Computed values

Compound, Symmetry, Theory, Result, experimental value
hexagonal zinc telluride, "P63mc, #186", HSE06, theoretical min. direct gap 2.26 eV, "ZnTe (P63mc): band gap = 2.3 eV (nanostructure, micro-photoluminescence of single nanowires at room temperature)"
Y3Ir, "Pnma, #62", r2SCAN, mean atomic volume 27.2 Å³ per atom, -
Ti3ON3, "Cmcm, #63", r2SCAN, mean atomic volume 9.7 Å³ per atom, -
BaSn, "Cmcm, #63", the RPA on formation and cohesion (on r2SCAN's orbitals), cohesive energy E_coh from ACFDT-RPA 3.38 eV per atom, -